- PtNiSi<sub>2</sub> (platinum nickel silicide) in #26, (010) biaxial strain, ε = +1.6%: DFT-PBE a-axis lattice constant 3.556 Å, cell length b 11.53 Å, unit-cell edge length c 5.488 Å, ρ 9.154 g/cm3, average nearest-neighbour interatomic distance 2.362 Å, shortest Ni–X distance (X in the first shell) 2.336 Å
- Mg<sub>5</sub>ZnS<sub>6</sub> (magnesium zinc sulfide) in #12, under uniaxial strain of -1% in the [100] direction: DFT-PBEsol calculated E<sub>g</sub> (direct) 2.152 eV
- NbAs (niobium arsenide) in #194: DFT-PBE ρ 7.741 g/cm3, average nearest-neighbour interatomic distance 2.651 Å, a-axis lattice constant 3.439 Å, unit-cell edge length c 7.028 Å, average As-site bond length (6 nearest neighbors) 2.651 Å; vs experimental value: NbAs (tetragonal, I41md): density 7.93 g/cm³
- ordered Ta<sub>1.5</sub>Nb<sub>0.5</sub>O<sub>5</sub> in #6, (001) biaxial strain, ε = +2%: PBE0@PBE calculated E<sub>g</sub> (direct) 5.470 eV
- tetragonal NaNbO<sub>3</sub> in #127, (110) biaxial strain, ε = -1%: HSE06@PBE calculated E<sub>g</sub> (direct) 3.875 eV; vs experimental value: unstrained NaNbO3 (Pbcm): smallest direct gap 4.45 eV (295 K, spectroscopic ellipsometry)
- Ba2CsAsBr2 in P-6m2, hexagonal: DFT-PBE second-order elastic constant C<sub>33</sub> 38.52 GPa, second-order elastic constant C<sub>44</sub> 9.06 GPa
- ordered Mg<sub>0.5</sub>Zn<sub>0.5</sub>O in #166: DFT-PBE average electron effective mass 0.28 mₑ
- CuCl<sub>2</sub> (copper chloride) in #225: PBE+D4 mean density of states in a window of roughly ±0.2 eV centred on E<sub>F</sub> 1.572 states/eV per atom, avg. Fermi velocity v<sub>F</sub> 1.696 10⁵ m/s, energy difference ΔE with respect to the R-3m phase 383.7 meV/atom
- Ti<sub>6</sub>BSnSi in #174: BLYP mean density of states in a window of roughly ±0.2 eV centred on E<sub>F</sub> 0.712 states/eV per atom
- InGaBiI (indium gallium bismuth iodide) in #186: DFT-PBEsol calculated E<sub>g</sub> 0.0 eV
- BaSrHfZrO<sub>6</sub> in #47, cell parameters taken from BaSrHfTiO<sub>6</sub>: DFT-PBE average nearest-neighbour interatomic distance 2.203 Å, average Zr-site bond length (6 nearest neighbors) 2.044 Å
- Mo2 Re1 S8 Ti1 in Pmm2, ε_biax = -0.5% in the (010) plane: PBE+D3(BJ) mean density of states in a window of roughly ±0.4 eV centred on E<sub>F</sub> 0.444 states/eV per atom, strain energy 0.684 meV/atom, mean in-plane normal stress in the tension-positive convention -1.140 GPa
- Mn3Al in I4/mmm, -1% biaxial strain in the (001) plane: DFT-PBE total magnetic moment per atom 0.4 μB/atom
- TiPt2PdSi4 in Pm: DFT (r2SCAN) mean density of states in a window of roughly ±0.2 eV centred on E<sub>F</sub> 0.512 states/eV per atom
- Ni-Fe compound NiFe in #166: DFT (LDA) total magnetic moment per atom 1.5 μB/atom; vs experimental value: Fe0.5Ni0.5 (alloy, Fm-3m): saturation moment per atom 1.56 μB (single crystal, 300 K, disordered, volume magnetization)
- wurtzite AlSb in #186: DFT-PBE Voigt–Reuss–Hill shear modulus 28.36 GPa, Hill-averaged Young's modulus 71.39 GPa, second-order elastic constant C<sub>11</sub> 91.18 GPa, second-order elastic constant C<sub>12</sub> 32.70 GPa, second-order elastic constant C<sub>13</sub> 22.91 GPa; vs experimental value: AlSb (F-43m): shear modulus 33 GPa (polycrystal, 298 K); AlSb (zincblende, F-43m): Young's modulus 79.4 GPa (isotropic polycrystal average)
- CaSO4 in F-43m, +1% uniaxial strain along [001], other dimensions held: GLLB-SC calculated E<sub>g</sub> (direct) 10.92 eV
- CoRuAl2 in P4/mmm: DFT-PBEsol atomic volume 12 Å^3/atom
- MgZn<sub>2</sub>Te<sub>3</sub> (magnesium zinc telluride) in #44, (001) biaxial strain, ε = +3%: DFT-PBE orientationally averaged effective hole mass (harmonic average) 0.245 mₑ, strain energy 8.138 meV/atom, mean in-plane normal stress in the tension-positive convention 1.403 GPa
- Pb2CaI6 in P3m1: DFT (LDA) orientationally averaged effective hole mass (harmonic average) 0.642 mₑ
- CrTaN<sub>2</sub> (chromium tantalum nitride) in #166: PET-OMat-S (machine-learned potential) bulk modulus 281 GPa
- AlGaO<sub>3</sub> (aluminum gallium oxide) in #161: DFT (r2SCAN) (remark: without LO-TO splitting) highest-frequency Γ mode without LO–TO splitting 729 cm⁻¹
- BaCaTi<sub>2</sub>O<sub>6</sub> (barium calcium titanium oxide) in #123, shear strain of +3.6% between the [110] and [001] directions: RPBE average electron effective mass 0.60 mₑ
- K<sub>2</sub>TaNbS<sub>6</sub> (potassium tantalum niobium sulfide) in #123: DFT (LDA) ρ 4.150 g/cm3, average nearest-neighbour interatomic distance 2.584 Å, a-axis lattice constant 4.775 Å, unit-cell edge length c 9.552 Å, average S-site bond length (2 nearest neighbors) 2.388 Å